Calculated properties

Formula & Symmetry & System & experiment & Functional & Atomic volume [Å³/atom] \\
\hline
trigonal ZnCdSeTe & P3m1, #156 & ε_biax = +1% in the (112̄0) plane & - & DFT-PBEsol & 28.4 \\
tetragonal Ga₆InAlN₈ & P4̄2m, #111 & ε_biax = +1% in the (001) plane & - & PBE+D4 & 12.0 \\
orthorhombic BiNbO₄ & Pnna, #52 & - & volume 13.83 Å³/atom (diffraction) & DFT-PBEsol & 13.8 \\
LiAgTa2O6 & R3 & -1% biaxial strain in the (0001) plane & - & DFT-PBEsol & 11.3 \\
hexagonal CrMoCN & P6̄m2, #187 & - & - & DFT-PBEsol & 9.0 \\
monoclinic Hg₂ZnS₂Se & Cm, #8 & - & - & PET-MAD-S 1.6 (machine-learned potential) & 24.8 \\
trigonal TiMoN₂ & P3̄m1, #164 & ε_biax = +1% in the (0001) plane & - & DFT-PBEsol & 9.8 \\
trigonal GaAlP₂ & P3m1, #156 & - & - & DFT-PBE & 20.9 \\